First-principles data

crystal; symmetry; case; theory; remark; result; observed
Ba4AlInSn2As2; Pm, No. 6; -; MACE-MPA-0 (machine-learned potential); -; "shear modulus (Hill average) 12.10 GPa; Young's modulus (Hill average) 30.83 GPa; highest zone-centre vibration of the computed cell 326.9 cm⁻¹; energy of mixing from Ba2AlSnAs and Ba2InSnAs in the P21/m structure 1.861 meV/atom; Poisson's ratio (Hill average) 0.274; longitudinal speed of sound in a polycrystal 2.856 km/s"; -
rhombohedral barium bismuthate; -; -; DFT-HSE06; -; computed band gap 0.77 eV; -
Mo2ReSe6; Cm, No. 8; two-dimensional crystal, 1-layer; HSE06+D3(BJ); -; density of states within about 0.2 eV of the Fermi level 0.289 states/eV per atom; -
(001) Ba2Ca3Ag2 surface; C2/m, No. 12; 8.8 Å thick; optB86b-vdW; doubtful: it includes the strain energy of another functional's geometry; surface energy 0.55 J/m2; -
(10-10) hexagonal Ni3Sn surface; -; 4.5 Å thick; DFT-PBEsol; -; surface energy 1.57 J/m2; -
Si2CGe; Cm, No. 8; -; DFT-r2SCAN; -; shortest distance between two atoms 1.928 Å; -
SrCu3O4; Pm-3n, No. 223; Sb substitutional on Cu, substituted fraction x = 1/12; MACE-MPA-0 (machine-learned potential); -; substitution energy -0.83 eV; -
Cu2ZnI4; I-42m; Ca substituting for Cu, 1 in 10; DFT-HSE06; -; "computed widest gap near the Fermi level 2.788 eV; computed gap between filled and empty levels 0.000 eV"; Cu2ZnI4 (I-42m): band gap 3.1 eV (film, optical absorption)
(11-20) Rh3NiGa2 surface; P-3m1, No. 164; 8.4 Å thick; DFT-HSE06; -; net magnetic moment 0.32 μB/atom; -
Rh3Cu5; R-3m; neutral Rh vacancy, 32-atom cell, Rh-rich; optPBE-vdW; doubtful: it includes the strain energy of another functional's geometry; formation energy 0.72 eV; -
SrCa2Al; P4/mmm, No. 123; neutral Sr-on-Ca antisite, 32-atom supercell, elemental reference states; DFT-r2SCAN; -; formation energy 0.04 eV; -
(11-20) Ce2N2Se surface; P-3m1, No. 164; 3.9 Å thick; DFT-r2SCAN; -; electron affinity 3.16 eV; -